TiSiO4 [F-43m] by MACE-MPA-0 (machine-learned potential) => atomic volume 20.9 Å³ per atom
rhombohedral LiAsF<sub>6</sub> [R-3, rhombohedral], +2.25% shear strain between [11-20] and [1-100] by DFT (PBEsol) => static dielectric constant κ 5.7
tetragonal PbAl<sub>2</sub>TiO<sub>6</sub> [P4/mmm, tetragonal] by hybrid DFT (HSE06) => calculated smallest valence-to-conduction band gap at the same k-point 1.726 eV
Co3GaN [Pm-3m] by RPBE => net magnetic moment μ 0.59 Bohr magnetons per atom
monoclinic ordered W<sub>0.25</sub>Mo<sub>0.75</sub> [C2/m, monoclinic], -1% biaxial strain in the (010) plane by EAM (force field) => strain-induced change in total energy 4.960 meV per atom, direction-averaged in-plane stress σ<sub>ip</sub> (positive for tension) -5.128 GPa
hexagonal Na<sub>6</sub>SbBi [P-6m2, hexagonal] by DFT (PBEsol) => min. optical phonon freq. at Γ (imag. as negative) 39.19 cm-1
Cd2SSe [P3m1], -1% biaxial strain in the (0001) plane by optB88-vdW (remark: doubtful: the differences between the cells may be largely numerical noise or rounding) => directional harmonic mean hole mass ⟨1/m<sub>h</sub>*⟩⁻¹ 0.227 m_e
1T-HfSe2 [P-3m1] by PET-OMAD-S+D3(BJ) (machine-learned potential) => min. optical phonon freq. at Γ (imag. as negative) 105.7 cm-1
cubic LiPdAl<sub>2</sub> [Fm-3m, cubic] by DFT (r2SCAN) => atomic volume 14.0 Å³ per atom; vs lab value: volume 13.81 Å³/atom (diffraction)
zinc-blende ZnS, -0.5% biaxial strain in the (001) plane by CHGNet 0.3.0 (machine-learned potential) (remark: without LO-TO splitting) => highest optical phonon frequency at Γ 250 cm-1; vs lab value: unstrained ZnS (F-43m): highest zone-centre phonon 277 cm⁻¹ (Raman scattering at room temperature)
tetragonal Ca<sub>3</sub>In<sub>2</sub> [P4/mbm, tetragonal] by SevenNet-l3i5 (machine-learned potential) => C<sub>44</sub> 19.06 GPa, isotropic Poisson ratio (VRH) 0.323, v<sub>L</sub> (polycrystal) 3.583 km/s, isotropic aggregate V<sub>S</sub> 1.833 km/s, Debye temperature Θ<sub>D</sub> from the average sound velocity 192.3 K
rhombohedral Sr<sub>2</sub>NBr [R-3m, rhombohedral] by SevenNet-0 (machine-learned potential) => atomic volume 25.1 Å³ per atom; vs lab value: volume 24.37 Å³/atom (diffraction)
monoclinic Zr<sub>2</sub>Sn<sub>3</sub>Se<sub>10</sub> [C2/m, monoclinic] by DFT-LDA (remark: doubtful: it includes the strain energy of another functional's geometry) => E<sub>form</sub> -0.73 eV per atom
rhombohedral Li<sub>2</sub>BiNbO<sub>6</sub> [R-3, rhombohedral] by PET-MAD-S 1.6 (machine-learned potential) => atomic volume 11.1 Å³ per atom
HfZrSnS6, sheet by hybrid DFT (HSE06) => valence band maximum below the vacuum level 7.26 eV
tetragonal ScHf<sub>2</sub>TaO<sub>8</sub> [I-4, tetragonal] by DFT (r2SCAN) => calculated smallest valence-to-conduction band gap at the same k-point 4.385 eV
trigonal Cu<sub>5</sub>Pb<sub>2</sub>O<sub>6</sub> [P-31m, trigonal], on the lattice of Ag5Pb2O6 by DFT (PBE) (remark: doubtful) => N(E) within ~0.4 eV of E<sub>F</sub> 0.774 states/eV per atom
trigonal ordered Sn<sub>0.25</sub>Si<sub>0.25</sub>Ge<sub>0.5</sub> [P3m1, trigonal], +1.2% uniaxial strain along [11-20] by GFN1-xTB (tight binding) => atomic volume 25.6 Å³ per atom
monoclinic ordered Sn<sub>0.25</sub>Ge<sub>0.75</sub>Se [Pm, monoclinic] by GW (G0W0@PBE) => calculated band gap E<sub>g</sub> 0.83 eV
monoclinic WMo<sub>2</sub>N<sub>3</sub> [C2/m, monoclinic] by DFT (r2SCAN) => N(E) within ~0.4 eV of E<sub>F</sub> 0.445 states/eV per atom
orthorhombic Cd<sub>2</sub>MnSeTe<sub>2</sub> [Imm2, orthorhombic], -1% biaxial strain in the (001) plane by DFT-LDA (remark: doubtful: the gap is so narrow that the bands may be inverted) => electron effective mass 0.04 m_e
hexagonal K<sub>5</sub>NaS<sub>3</sub> [P-62m, hexagonal], on the lattice of K5NaSe3 by HSE03 => calculated band gap E<sub>g</sub> 1.85 eV
hexagonal ZrMo<sub>2</sub>N<sub>3</sub> [P6<sub>3</sub>22, hexagonal], +1.2% biaxial strain in the (11-20) plane by DFT (r2SCAN) => N(E) within ~0.4 eV of E<sub>F</sub> 0.392 states/eV per atom
WMoSeSTe2 [P3m1], +4.5% biaxial strain in the (0001) plane, other dimensions held by rev-vdW-DF2 => strain-induced change in total energy 49.59 meV per atom, direction-averaged in-plane stress σ<sub>ip</sub> (positive for tension) 7.431 GPa
Hf<sub>2</sub>TiS<sub>6</sub>, 2D sheet by rev-vdW-DF2 => valence band maximum below the vacuum level 6.27 eV
rhombohedral GaBAsP [R3m, rhombohedral] by r²SCAN+rVV10 => calculated smallest valence-to-conduction band gap at the same k-point 1.463 eV
tetragonal Ba<sub>2</sub>S<sub>3</sub> [I4<sub>1</sub>md, tetragonal], +4.5% uniaxial strain along [001], other dimensions held by vdW-DF-cx => electron effective mass 0.60 m_e
HgSnSiO [R3m] by SevenNet-l3i5 (machine-learned potential) => bulk elastic modulus 51 GPa
CdHgSe2 [P3m1], +2.4% uniaxial strain along [1-100] by DFT (PBE) => atomic volume 30.6 Å³ per atom
Mg4S3Te [P3m1] by DFT (PBEsol) => atomic volume 24.9 Å³ per atom
hcp Au, +3.6% shear strain between [1-100] and [0001] by EAM (force field) => strain-induced change in total energy 1.426 meV per atom, σ<sub>shear</sub> 0.756 GPa
WMoTe4 [P3m1] by r²SCAN+rVV10 (remark: doubtful: it includes the strain energy of another functional's geometry) => energy relative to the P-3m1 ordering -0.017 meV per atom